[PBEsol] Ti2MoN3 in I4/mmm, no. 139, pressurized to 16 GPa: density of states within about 0.2 eV of the Fermi level = 0.494 states/eV per atom
[SevenNet-0 (machine-learned potential)] palladium silicide (Pd2Si) in Fm-3m, no. 225: volume = 16 Å³ per atom; vs experiment: Pd2Si (P-62m): volume = 13.94 Å³/atom (diffraction)
[r2SCAN] Li2LaSn in Fm-3m: volume = 22 Å³ per atom
[LDA] ScGe2SbTe5 in P3m1, no. 156: hole mass (harmonic mean over directions) = 0.141 m_e
[PBE] ordered Ta0.5Nb0.5C in Imm2, no. 44: volume = 12 Å³ per atom
[r2SCAN] tetragonal YC2 in I4/mmm: lowest optical phonon at the zone centre (negative if imaginary) = 329.1 cm⁻¹
[GFN1-xTB (tight binding)] Ga6AlP3As4 in R3m, no. 160: lowest optical phonon at the zone centre (negative if imaginary) = 31.03 cm⁻¹
[MACE-MPA-0 (machine-learned potential)] ordered In0.6Ga0.4Sb in R3m, no. 160: bulk modulus = 44 GPa
[RPBE] barium iron niobate (Ba2FeNbO6) in I4/mmm, no. 139: volume = 14 Å³ per atom
[RPBE] NiAl2 in Immm, no. 71, biaxial ε∥ = -0.8%, (001) plane: volume = 14 Å³ per atom
[LDA] carbon (C), sheet, +3% in-plane biaxial strain: energy relative to the unstrained cell = 58.52 meV/atom, mean in-plane stress, positive in tension = 11.25 N/m
[r2SCAN] HfZrN2 in P-6m2, +1.6% uniaxial strain along [1-100] (remark: doubtful): mean Fermi velocity = 4.773 10⁵ m/s